Calculated properties

LDA predicts that tetragonal Rh2CoAl3 (P4/mmm) has a ΔEf of -0.96 eV per atom.

LDA gives rhombohedral Pb4SnSe2Te3 (R3m) (remark: doubtful) an electron effective mass of 0.11 mₑ.

r2SCAN-L gives orthorhombic InCuHfSe3 (Cmcm) an electron effective mass of 0.40 mₑ.

r2SCAN predicts that tetragonal Hf2RhNi (P4/mmm) (remark: without LO-TO splitting) has a maximum zone-center phonon frequency (no LO-TO splitting) of 170 1/cm.

Experimentally, PbSe0.5Te0.5 (alloy, Fm-3m) has a band gap of 0.3 eV (300 K, optical gap). r2SCANh predicts that rhombohedral Pb2SeTe (R-3m) has a theoretical direct band gap of 1.114 eV.

PET-OMAD-S (machine-learned potential) predicts that CaSnSe2 (R-3m) has an elastic stiffness constant C44 of 43.16 GPa, a ν (Hill average) of 0.266, a speed of sound (longitudinal, polycrystalline) of 4.220 km/s, an aggregate shear-wave velocity VS of 2.382 km/s and a Debye characteristic temperature from elastic data of 265.4 K.

r2SCAN gives Ca3Al2As4 (C2/c) a ΔEf of -1.15 eV per atom.

PBEsol gives orthorhombic Cd2ZnS2Te (Imm2) a ΔEf of -0.55 eV per atom.

MACE-MPA-0 (machine-learned potential) gives tetragonal LaFe2C2 (I4/mmm) (+4.5% biaxial strain in the (001) plane) (remark: without LO-TO splitting) a maximum zone-center phonon frequency (no LO-TO splitting) of 558 1/cm.

WC gives cubic MgHg3Te4 (P-43m) (remark: doubtful: the gap is so narrow that the bands may be crossed or inverted) a theoretical VBM–CBM gap of 0.12 eV.

HSE06+D3(BJ) gives TiNBr (R-3m) (on the lattice of ZrNBr) a theoretical direct band gap of 2.228 eV.

Measurements on unstrained WSe2 (P63/mmc) find a volume of 20.26 Å³/atom (diffraction). rev-vdW-DF2 gives 2H-tungsten diselenide (+0.5% uniaxial strain along [11-20]) a V/N of 20.6 Å³ per atom.